- monoclinic Tl3AsSe2S [No. 8], (001) biaxial strain, ε = +0.75%: PBEsol lattice constant a 7.326 Å, lattice constant b 9.658 Å, lattice constant c 6.065 Å, density 7.648 g/cm³, mean distance to the nearest neighbour 2.650 Å, shortest distance from As to its first shell of neighbours 2.252 Å
- trigonal CoNi2Si6 [No. 164], (0001) biaxial strain, ε = -0.5%: PBE lattice constant a 3.801 Å, lattice constant c 9.359 Å, density 4.890 g/cm³, mean distance to the nearest neighbour 2.309 Å, shortest distance from Si to its first shell of neighbours 2.287 Å, longest distance from Si to its first shell of neighbours 2.686 Å
- tetragonal rutile VO2, under uniaxial strain of +1.2% in the [001] direction: PBEsol lattice constant a 4.524 Å, lattice constant c 2.840 Å, density 4.738 g/cm³, mean distance to the nearest neighbour 1.913 Å, shortest distance from O to its first shell of neighbours 1.913 Å, longest distance from O to its first shell of neighbours 1.917 Å; vs measured: unstrained VO2 (VO2 (R), rutile, P42/mnm): a = 4.554, c = 2.85 Å; unstrained VO2 (tetragonal, P42/mnm): density = 4.65 g/cm³ (theoretical density)
- orthorhombic NaOH [No. 57], (010) biaxial strain, ε = -0.75%: PBEsol lattice constant a 3.068 Å, lattice constant b 6.052 Å, lattice constant c 6.157 Å, density 2.324 g/cm³, mean distance to the nearest neighbour 1.441 Å, shortest distance from H to its first shell of neighbours 0.988 Å; vs measured: unstrained NaOH (Cmcm): density = 2.03 g/cm³
- In4TeSeS2 [Fmm2]: PBEsol lattice constant a 6.744 Å, lattice constant b 11.35 Å, lattice constant c 11.20 Å, density 5.660 g/cm³, mean distance to the nearest neighbour 2.768 Å
- hcp Cd: PBEsol lattice constant a 2.940 Å, lattice constant c 5.640 Å, density 8.842 g/cm³, mean distance to the nearest neighbour 2.940 Å; vs measured: a = 2.979, c = 5.617 Å (293 K), density = 8.65 g/cm³ (distorted hexagonal)
- tetragonal MnSe [No. 119], (110) biaxial strain, ε = +1%: LDA lattice constant a 3.965 Å, lattice constant c 5.493 Å, density 5.153 g/cm³, mean distance to the nearest neighbour 2.411 Å, shortest distance from Se to its first shell of neighbours 2.411 Å, longest distance from Se to its first shell of neighbours 2.411 Å; vs measured: unstrained MnSe (Fm-3m): density = 5.55 g/cm³ (288 K)
- orthorhombic Pb4SSe2Te [No. 25], at 3 GPa: PBEsol lattice constant a 4.271 Å, lattice constant b 12.06 Å, lattice constant c 4.271 Å, density 8.650 g/cm³, mean distance to the nearest neighbour 2.952 Å, shortest distance from Pb to its first shell of neighbours 2.866 Å
- tetragonal ReMn5Pt2 [No. 123], (001) biaxial strain, ε = +1.5%: PBE lattice constant a 3.832 Å, lattice constant c 7.291 Å, density 13.20 g/cm³, mean distance to the nearest neighbour 2.637 Å, shortest distance from Pt to its first shell of neighbours 2.629 Å, longest distance from Pt to its first shell of neighbours 2.710 Å
- K2CdSe2O6 [R-3m]: PBE lattice constant a 5.797 Å, lattice constant c 19.40 Å, density 3.922 g/cm³, mean distance to the nearest neighbour 1.994 Å, shortest distance from O to its first shell of neighbours 1.729 Å, longest distance from O to its first shell of neighbours 1.729 Å; vs measured: a = 5.697, c = 18.949 Å (298 K, diffraction)
- ScNbO4 [P-4m2], at 8 GPa: PBE lattice constant a 3.480 Å, lattice constant c 5.141 Å, density 5.384 g/cm³, mean distance to the nearest neighbour 2.007 Å, shortest distance from O to its first shell of neighbours 1.971 Å, longest distance from O to its first shell of neighbours 2.043 Å
- ScAl3O6 [P-3m1], -2% biaxial strain in the (0001) plane: PBEsol lattice constant a 3.054 Å, lattice constant c 11.75 Å, density 3.885 g/cm³, mean distance to the nearest neighbour 1.882 Å, shortest distance from Al to its first shell of neighbours 1.763 Å, longest distance from Al to its first shell of neighbours 1.994 Å